| Compound | Symmetry | System | Method | Remark | Result | observed |
|---|---|---|---|---|---|---|
| Ba2Pd6BAs | C2/m | - | r2SCAN | - | density of states N(E) averaged over approximately E$_F$ ± 0.4 eV 0.481 states/eV per atom | - |
| Y2PbTe4 | C2/m | (001) surface, 20.4 Å film | HSE06 | - | calculated min. direct gap 1.128 eV | - |
| SrPdRuGe2 | I-4m2 | neutral Ge vacancy, 25-atom cell | r2SCAN | - | mean outward displacement of first-shell atoms from the defect site -0.001 Å; maximum displacement of a host atom from its unrelaxed position 0.125 Å | - |
| ordered ScP$_{0.5}$As$_{0.5}$ | R$\bar{3}$m | antimony on the phosphorus site (Sb$_{P}$), 1 in 13 | r²SCAN+rVV10+SOC | - | ΔE$_{sub}$ 1.6 eV | - |
| MgPd$_2$As | Cmcm | (100) surface, 8.3 Å film | r2SCAN | - | density of states N(E) averaged over approximately E$_F$ ± 0.2 eV 0.372 states/eV per atom | - |
| La5Cu4Zn | P4/mmm | (110) surface, 7.6 Å film | HSE06 | doubtful: it includes the strain energy of another functional's geometry | surface formation energy 0.8 J m⁻² | - |
| RuRhCo2Ni | Cm | - | WC | - | magnetic moment per atom 0.6 μB per atom | - |
| LiTiTe$_2$ | P$\bar{3}$m1 | (10$\bar{1}$0) surface, 10.1 Å film | BEEF-vdW | - | WF 4.8 eV | - |
| InNH$_5$OF$_4$ | P$\bar{1}$ | neutral fluorine monovacancy (V$_{F}$) (site 1 of 4), 24-atom cell | mBJ | doubtful | calculated widest DOS gap near the Fermi level E$_F$ 4.163 eV | - |
| YNbN$_2$ | Pnma | - | r2SCAN | - | formation energy from the elements -1.6 eV/atom | - |
| TiIrAl3 | Pm-3m | - | LDA | - | density of states N(E) averaged over approximately E$_F$ ± 0.4 eV 0.936 states/eV per atom; largest single-site spin moment (m$_{max}$) 0.000 μ_B | - |
| Mg4Bi2N | I4/mmm | (100) surface, 6.5 Å film | PBEsol | - | density of states N(E) averaged over approximately E$_F$ ± 0.2 eV 0.436 states/eV per atom | - |
| Pt$_3$Te$_8$ | R$\bar{3}$ | (0001) surface, 7.2 Å film | r2SCAN | - | calculated band gap 0.0 eV | - |
| V$_8$Au$_2$AlSiB$_4$ | Imm2 | - | r2SCAN | - | formation energy from the elements -0.3 eV/atom | - |
| Mg2InPN4 | Pmn21 | - | r2SCAN | - | arithmetic mean of the Voigt and Reuss shear moduli 85.13 GPa; isotropic Young's modulus in the Voigt–Reuss–Hill (VRH) scheme 216.8 GPa; ν$_{VRH}$ 0.273; longitudinal sound velocity v$_l$ (polycrystalline) 7.895 km s⁻¹; transverse acoustic velocity v$_T$ in polycrystalline form 4.410 km s⁻¹; elastic-constant Debye temperature T$_D$ 640.7 K | - |
| SrAlNbO$_5$ | C2/c | tantalum on the niobium site (Ta$_{Nb}$), 1 in 4 | PBEsol | - | ΔE$_{sub}$ -0.8 eV | - |
| PrCu9Cd2 | P4/mbm | - | PBEsol | - | magnetic moment per atom 0.2 μB per atom | - |
| LaSc$_2$Rh$_9$ | C2/m | (100) surface, 8.4 Å film | r2SCAN | - | density of states N(E) averaged over approximately E$_F$ ± 0.2 eV 0.912 states/eV per atom | - |
| CaPtAl | - | (100)-oriented film, about 7 Å thick | r2SCAN | - | density of states N(E) averaged over approximately E$_F$ ± 0.2 eV 0.680 states/eV per atom | - |
| B11 TiAg | P4/nmm | cadmium on the titanium site (Cd$_{Ti}$), 1 in 16 | HSE06 | - | density of states N(E) averaged over approximately E$_F$ ± 0.4 eV 0.353 states/eV per atom | - |
| YBiSe | P4/nmm | (100) surface, 4.2 Å film | HSE06 | - | calculated min. direct gap 1.576 eV | - |
| niobium disilicide | P3$_1$12 | tungsten on the niobium site (W$_{Nb}$), 1 in 9 | r²SCAN+SOC | doubtful: it includes the strain energy of another functional's geometry | ΔE$_{sub}$ 0.9 eV | - |
| CdSn5O6 | P1 | - | r²SCAN+rVV10+SOC | - | calculated widest DOS gap near the Fermi level E$_F$ 0.456 eV; calculated E$_{LUMO}$ − E$_{HOMO}$ 0.456 eV | - |
| CsLiMgS$_2$ | C2/m | bromine on the sulfur site (Br$_{S}$) (5-fold site), 1 in 12 | HSE06 | doubtful: it includes the strain energy of another functional's geometry | ΔE$_{sub}$ 2.2 eV | - |
| 1T-PtSe2 | P-3m1 | In substituting for Pt, 1 in 9 | LDA | - | density of states N(E) averaged over approximately E$_F$ ± 0.4 eV 0.277 states/eV per atom | - |
| Ba5In4S7Te4 | Imm2 | Sr substituting for Ba (site 1 of 3), 10% Sr | HSE06 | - | calculated widest DOS gap near the Fermi level E$_F$ 2.100 eV; calculated E$_{LUMO}$ − E$_{HOMO}$ 2.100 eV | undoped Ba5In4S7Te4 (Imm2): band gap = 2.13 eV (optical absorption edge) |
| Ti$_5$RhPd$_4$ | P4/mmm | (101) surface, 8.4 Å film | r²SCAN+D3(BJ) | - | density of states N(E) averaged over approximately E$_F$ ± 0.2 eV 1.116 states/eV per atom | - |
| Co$_2$Pt$_3$Cu | P4/mmm | (101) surface, 10.4 Å film | HSE06 | - | calculated band gap 0.0 eV | - |
| BaSr2CrF8 | P-1 | (110) surface, 10.6 Å film | PBEsol | - | ionization potential (IP) 4.4 eV | - |
| SnS2 | R-3m | Ir substituting for Sn (site 1 of 2), 1 in 12 | r2SCAN | - | total magnetic moment per cell 1 μ_B; largest single-site spin moment (m$_{max}$) 0.394 μ_B | - |
| HfPt$_4$S$_2$Se$_8$ | - | bromine on the selenium site (Br$_{Se}$) (site 6 of 8) in a sheet, 1 in 16 | r2SCAN | doubtful | WF 4.9 eV | - |
| ordered Mg$_{0.4}$Cd$_{0.6}$Te | R3m | (11$\bar{2}$0) surface, 6.9 Å film | PBEsol | - | ionization potential (IP) 5.4 eV | - |